Simulation summary

With GGA-PBEsol, we obtain for TiZnCu₂S₂Se₂ (Fmm2, No. 42) a formation energy from the elements of -0.66 eV per atom.
With GGA-PBEsol, we obtain for MgGeP2 (I-42d) (remark: doubtful) a low-frequency dielectric constant of 12.1.
With AFQMC, we obtain for BeCaSbH (P3m1, No. 156) an E_coh per atom of 3.291 eV per atom.
Calculations on SnSi₁₃ (tin silicide) (R3m, No. 160) with PET-OMat-S (machine-learned potential) yield a formation energy from the elements of 0.05 eV per atom.
Calculations on cubic ZrN (+1.5% [111] uniaxial strain) with r²SCAN yield an a-axis length of 4.596 Å, a theoretical density of 7.200 g/cc, a mean distance to the closest neighbouring atom of 2.298 Å, a shortest Zr nearest-neighbour distance of 2.298 Å, a longest Zr bond length in the first coordination shell of 2.298 Å and an average Poisson strain of -0.423 %. When unstrained ZrN (NaCl type, Fm-3m) is measured, a = 4.56 Å. When unstrained ZrN (cubic, Fm-3m) is measured, the density is 7.32 g/cm³ (293 K).
With r²SCAN, we obtain for intermetallic RhPt₃ (P4/mmm, No. 123) a volume of 15.0 Å3/atom.
Calculations on Pb4Zn2Se5Te (P-3m1) (on the lattice of Pb4Cd2Se5Te) with r2SCAN+SOC yield an electronic DOS in a window of about ±0.4 eV centered on the Fermi energy of 0.073 states/eV per atom.
With r²SCAN, we obtain for Y₂ScInN₄ (yttrium scandium indium nitride) (P4/mmm, No. 123) an a-axis length of 4.764 Å, a lattice constant c of 4.741 Å, a theoretical density of 6.074 g/cc, a mean distance to the closest neighbouring atom of 2.371 Å, a shortest In nearest-neighbour distance of 2.371 Å and a longest In bond length in the first coordination shell of 2.382 Å.
Calculations on HfRu2Ge (P4/mmm) with PET-OMAD-S (machine-learned potential) yield a volume of 14.8 Å3/atom.
Calculations on InAl₂As₃ (indium aluminum arsenide) (Imm2, No. 44) (-2.4% (001) biaxial strain) with PET-MAD-S 1.6 (machine-learned potential) yield a wavenumber of the lowest-lying optical phonon at the Brillouin zone centre (negative if imaginary) of 68.15 1/cm, a directionally averaged lattice thermal conductivity κL at room temperature of 26.17 W m⁻¹ K⁻¹ and a κl,avg (300 K, no isotope scattering) of 26.23 W m⁻¹ K⁻¹.
Calculations on PbBrI (P21/m) (-2% biaxial strain in the (100) plane) with DSH yield a computed minimum direct energy gap of 3.841 eV.
Calculations on K₄SiGeAs₄ (I222, No. 23) with r²SCAN yield a volume of 30.3 Å3/atom.
With DFT-LDA, we obtain for LaSn₃P₄ (lanthanum tin phosphide) (Pm-3m, No. 221) (remark: doubtful) an electronic DOS in a window of about ±0.4 eV centered on the Fermi energy of 0.398 states/eV per atom.
Calculations on AgCd2GaTe4 (I-42m) (+0.5% biaxial strain in the (001) plane) with PET-OMAD-S (machine-learned potential) (remark: without LO-TO splitting) yield a highest Γ-point phonon frequency of 195 1/cm.
With PBE0, we obtain for BaMgBiF (barium magnesium bismuth fluoride) (P4/nmm, No. 129) (-1% (001) biaxial strain) a computed band gap of 2.24 eV. In experiments on unstrained BaMgBiF (LaOAgS-type (1111) tetragonal, P4/nmm), the band gap is 0.9 eV (powder, diffuse reflectance).
Calculations on intermetallic Mg₉InSn₂ (P4/mmm, No. 123) with GGA-PBEsol yield a volume of 22.0 Å3/atom.
With HSE, we obtain for intermetallic TiSn (P6₃/mmc, No. 194) a wavenumber of the lowest-lying optical phonon at the Brillouin zone centre (negative if imaginary) of 124.2 1/cm.
With r²SCAN, we obtain for Au6Sn2BiSb3 (Amm2) a volume of 23.6 Å3/atom.
Calculations on Ta10NiPt (C2/m) with MACE-MPA-0 (machine-learned potential) yield a G_Hill of 59.06 GPa, a Hill-averaged Young's modulus of 161.9 GPa, a highest Γ-point phonon frequency of the simulation cell of 154.8 1/cm, a Hill-averaged Poisson ratio of 0.371, a vL (polycrystal) of 4.187 km s⁻¹ and a shear sound speed (polycrystalline) of 1.898 km s⁻¹.
With vdW-DF3-opt1, we obtain for InLa₂SbTe₆ (Cm, No. 8) (remark: doubtful) an average electron effective mass of 0.44 m_e.
With r2SCAN+D3(BJ), we obtain for AgCaSI (R-3m, No. 166) (remark: without LO-TO splitting) a highest Γ-point phonon frequency of 290 1/cm.
Calculations on Cd₃HgTe₄ (cadmium mercury telluride) (R3m, No. 160) with r²SCAN yield a volume of 35.3 Å3/atom.
With OFR2, we obtain for Y6Sb3Te2Se (C2/m) a formation energy from the elements of -1.49 eV per atom.
With PET-OMat-S (machine-learned potential), we obtain for CdZnS₂ (cadmium zinc sulfide) (P-4m2, No. 115) (at 0.5 GPa) a volume of 22.8 Å3/atom.
Calculations on PdPbF₆ (palladium lead fluoride) (R-3, No. 148) (+1% (0001) biaxial strain) with r²SCAN yield a low-frequency dielectric constant of 10.1.
With LDA+SOC, we obtain for ZnSiAs₂ (R3m, No. 160) an electronic DOS in a window of about ±0.2 eV centered on the Fermi energy of 0.152 states/eV per atom and a mean magnitude of the group velocity on the Fermi surface of 4.298 10⁵ m/s.
With GGA-PBEsol, we obtain for Co₅Al₄Ge (cobalt aluminum germanide) (P4/mmm, No. 123) a shear sound speed (polycrystalline) of 3.741 km s⁻¹ and a ΘD (elastic) of 552.4 K.
With HSE, we obtain for intermetallic LaAg₂Al₃ (P6/mmm, No. 191) an electronic DOS in a window of about ±0.2 eV centered on the Fermi energy of 0.201 states/eV per atom.
With r²SCAN, we obtain for intermetallic Fe₄PdPt₃ (I4/mmm, No. 139) a wavenumber of the lowest-lying optical phonon at the Brillouin zone centre (negative if imaginary) of 73.16 1/cm.
With r²SCAN, we obtain for BiLaO₂Se (P2₁/m, No. 11) (-3% [001] uniaxial strain) a wavenumber of the lowest-lying optical phonon at the Brillouin zone centre (negative if imaginary) of 59.88 1/cm, an average high-frequency dielectric constant of 6.497 and a static refractive index n(0) averaged over directions of 2.549.
Calculations on SnNa₂TeO₆ (R3, No. 146) (+2% [0001] uniaxial strain) with r²SCAN yield an a-axis length of 5.333 Å, a lattice constant c of 16.11 Å, a theoretical density of 4.874 g/cc, a mean distance to the closest neighbouring atom of 2.030 Å, a shortest Te nearest-neighbour distance of 1.931 Å and a longest Te bond length in the first coordination shell of 1.956 Å.
Calculations on intermetallic Pt₃Pd₂Cu (P-3m1, No. 164) with GGA-PBEsol yield an electronic DOS in a window of about ±0.2 eV centered on the Fermi energy of 1.536 states/eV per atom, a G_Hill of 70.72 GPa, a Hill-averaged Young's modulus of 193.3 GPa, a stiffness matrix element C11 of 379.6 GPa, a stiffness matrix element C12 of 190.8 GPa and a stiffness matrix element C13 of 171.9 GPa.